compound & space group & system & theory & V/N [Å³ per atom] & measured \\
\hline
AlB2-type ThAl$_{2}$ & - & - & DFT (LDA) & 22.4 & volume 23.13 Å³/atom (diffraction) \\
Ba1 Cu2 O2 & I4$_{1}$/amd & - & DFT-HSE06 & 16.6 & volume 16.48 Å³/atom (diffraction) \\
Ba2 Ni2 Si1 & R$\bar{3}$m & - & DFT-r2SCAN & 27.2 & - \\
CuIn3Sb2Te2 & P-4m2 & - & r2SCANh & 32.5 & - \\
Ge8 Mg1 Mn3 O4 S24 Sr8 & I$\bar{4}$ & - & DFT-r2SCAN & 23.6 & - \\
Cr3 Si3 V2 & Ibam & - & DFT-r2SCAN & 12.7 & - \\
Al32 Cu16 F1 & Fmmm & spin-unpolarized & DFT-r2SCAN & 14.4 & - \\
Ba2 Li1 O4 Sc1 & P4/mmm & - & r2SCAN+U & 17.0 & - \\
Au1 Mg1 Pd4 & Cmmm & - & DFT-r2SCAN & 15.5 & - \\
Ga3 Nd1 Pt1 & I$\bar{4}$m2 & - & r2SCAN+rVV10 & 18.7 & - \\
Ag18 Mn1 N6 O18 Se5 & P1 & - & HSEsol & 14.5 & - \\
Ca3 Pt1 Zn2 & Pnma & - & DFT-r2SCAN & 25.8 & - \\
C3 Hf2 Nb2 & R$\bar{3}$m & - & DFT-PBEsol & 12.9 & - \\
Ba1 Pd3 Zn2 & P6/mmm & - & DFT-r2SCAN & 19.0 & - \\
Pd1 S6 Ta2 & C2/m & - & r2SCAN+rVV10 & 19.5 & volume 19.25 Å³/atom (diffraction) \\
TlCa2Cl5 & P21/c & - & optB88-vdW & 25.1 & - \\